Computed values

crystal & space group & system & functional & remark & result & measured \\
\hline
MgZnO2 & P3m1 & +4.5% uniaxial strain along [0001] & hybrid DFT (HSE06) & - & calculated smallest direct gap 3.372 eV & MgZnO2 (alloy, P63mc): band gap = 4.5 eV (film) \\
D03 GaFe₃ & - & - & DFT (r2SCAN) & - & net moment 0.53 μB per atom & - \\
In₂BNP₂ & Cm & -0.75% uniaxial strain along [001] & DFT (PBEsol) & - & volume 16.8 Å³ per atom & - \\
ordered Sc₀.₅In₀.₅N & C2/m & - & DFT (PBEsol) & - & elastic Debye temperature 606.8 K & - \\
RuVO₄ & Cmmm & - & DFT (PBEsol) & - & volume 9.9 Å³ per atom & - \\
ordered AlP₀.₄As₀.₆ & Imm2 & - & AM05 & - & calculated smallest direct gap 1.398 eV & - \\
Sc₂N & P6₃mc & +2.4% biaxial strain in the (11-20) plane & OFR2 & - & volume 16.5 Å³ per atom & - \\
AlAuS₂ & R3̄m & - & PET-OMat-S+D3(BJ) (machine-learned potential) & without LO-TO splitting & top optical phonon 473 cm⁻¹ & - \\
MgCN₂ & R3̄m & - & DFT (r2SCAN) & doubtful: two programs disagree under PBEsol & mean lattice thermal conductivity at 300 K with a single isotope of each element 28.27 W/(m K) & - \\
CaMnSn & P4/nmm & on the lattice of CaRhSn & DFT (PBEsol) & - & density of states within about 0.2 eV of the Fermi level 0.817 states/eV per atom; spin polarisation near the Fermi level -17.66 %; largest spin moment on one atom 3.392 μB & - \\
PdHf₂Mg₂ & I4/mmm & - & PET-OMAD-S (machine-learned potential) & - & elastic constant C44 57.78 GPa; Poisson's ratio (Hill average) 0.296; longitudinal speed of sound in a polycrystal 3.627 km/s; transverse speed of sound in a polycrystal 1.953 km/s; elastic Debye temperature 240.0 K & - \\
TiGe & Cmcm & - & DFT (r2SCAN) & without LO-TO splitting & top optical phonon 302 cm⁻¹ & - \\
CdSiCl6 & R-3 & - & PET-MAD-S 1.6+D3(BJ) (machine-learned potential) & - & shear modulus (Hill average) 21.09 GPa; Young's modulus (Hill average) 53.67 GPa; elastic constant C11 64.20 GPa; elastic constant C12 20.59 GPa; elastic constant C13 26.25 GPa; elastic constant C33 82.93 GPa & - \\
RuNiCaGe₂ & I4̄m2 & - & DFT (r2SCAN) & - & resistivity from phonons at 300 K (in the basal plane) 18.73 μΩ cm; resistivity from phonons at 300 K (along c) 12.15 μΩ cm; electron-phonon coupling constant λ 0.221; electrons' mean free path at 300 K 11.59 nm & - \\
Rb2AuAgTe2 & C2/m & on the lattice of Rb2AuAgSe2 & DFT (PBEsol) & without LO-TO splitting & top optical phonon 239 cm⁻¹ & - \\
RbKBaSnI6 & R3 & - & DFT (r2SCAN) & - & static permittivity 10.0 & - \\
W₂Nb₃ & R3̄m & - & PET-OMAD-S (machine-learned potential) & - & bulk modulus 197 GPa & - \\
GaIn₂Y₂N₅ & R3̄m & -1.5% biaxial strain in the (10-10) plane & CHGNet 0.3.0 (machine-learned potential) & - & volume 13.0 Å³ per atom & - \\
Be₃Cd₂S₃Se₂ & R3m & - & DFT (r2SCAN) & - & lowest optical phonon at the zone centre (negative if imaginary) 31.81 cm⁻¹ & - \\
SrZn2O3 & Immm & - & RPA@r²SCAN & - & energy of formation -2.14 eV per atom & - \\
Al₃Rh & Cmcm & - & DFT (PBEsol) & - & volume 14.8 Å³ per atom & - \\
luzonite-type In₀.₂₅Ga₀.₇₅N & - & +2% uniaxial strain along [110] & PBEsol on HSE06 bands+SOC & - & electron mobility at 300 K (mean over directions) 2310 cm²/(V s); electron mobility at 300 K (along the stress) 2398 cm²/(V s); electron mobility at 300 K (across the stress, on average) 2266 cm²/(V s); hole mobility at 300 K (mean over directions) 73.66 cm²/(V s); hole mobility at 300 K (along the stress) 53.20 cm²/(V s); hole mobility at 300 K (across the stress, on average) 83.88 cm²/(V s) & - \\
BiSbSeTe2 & P2/m & - & HSE06+D3(BJ) & - & volume 29.6 Å³ per atom & - \\
CaRhCu4 & F-43m & on the lattice of CaAgCu4 & hybrid DFT (HSE06) & - & calculated band gap 0.00 eV & - \\
ordered In₀.₄Ga₀.₆P₀.₈As₀.₂ & R3m & - & hybrid DFT (HSE06) & - & energy of formation -0.39 eV per atom & - \\
IrRh3 & I4/mmm & - & PET-OMAD-S (machine-learned potential) & - & energy of formation -0.02 eV per atom & - \\
HfBa₂O₄ & I4/mmm & - & DFT (LDA) & - & calculated smallest direct gap 3.519 eV & - \\
TlKSeS & Ima2 & +2.25% uniaxial strain along [010], other dimensions held & hybrid DFT (HSE06) & - & calculated band gap 2.12 eV & - \\
MgHg2STe2 & P3m1 & - & DFT (PBEsol) & - & energy of formation -0.46 eV per atom & - \\
TiTaMoAl & F-43m & - & EAM (force field) & - & bulk modulus 135 GPa & - \\
AlPdRhZr & F4̄3m & - & mBEEF & - & energy of formation -1.00 eV per atom & - \\
ScLiK₂I₆ & I4/m & - & r²SCAN+D3(BJ)-ATM & - & hole mass (harmonic mean over directions) 1.431 m_e & - \\